Computed values

CrCs₂ClBr₅ (space group I4mm), (001) in-plane biaxial strain of +2.4% by DFT (r2SCAN) => net magnetization 0.24 μ_B/atom
NiCrMo₂N (space group P4/mmm), fixed Mo₂CrPtN cell by AM05+SOC => net magnetization 0.10 μ_B/atom
NiBiF5 (space group C2/c), spins up-up-down-down by BEEF-vdW => net magnetization 0.00 μ_B/atom
Nb2WVO8 (space group Cmmm) by hybrid DFT (HSE06) (remark: not the ground state) => net magnetization 0.08 μ_B/atom
CuCa₂PbSi₂O₈ (space group P3̄m1), fixed BaCa₂CuSi₂O₈ cell by DFT-PBEsol => net magnetization 0.07 μ_B/atom
Co₈VY₃ (space group R3m) by DFT-PBEsol (remark: doubtful) => net magnetization 0.43 μ_B/atom
Al₂Cu₆CoRu₃ (space group Cm) by optPBE-vdW => net magnetization 0.17 μ_B/atom
Sn₇Fe₇F₃₄ (space group C2/m), fixed Fe₇Pb₇F₃₄ cell by PBEsol0 (remark: doubtful: the cell isn't fully relaxed) => net magnetization 0.71 μ_B/atom
CuPt₂Cr (space group P4/mmm) by DFT-PBEsol => net magnetization 0.00 μ_B/atom
SrRuO3 (space group I4/mcm) by DFT-PBEsol => net magnetization 0.33 μ_B/atom; vs experimental value: SrRuO3 (orthorhombic): saturation moment per atom 0.28 μB (low temperature)
L10 NiFe (space group P4/mmm) by DFT (LDA) (remark: not the ground state) => net magnetization 0.00 μ_B/atom; vs experimental value: Fe0.5Ni0.5 (alloy, Fm-3m): saturation moment per atom 1.69 μB (experimental value quoted from Swartzendruber et al.)
ZrRe2Pd9 (space group P4/mmm) by DFT (r2SCAN) => net magnetization 0.53 μ_B/atom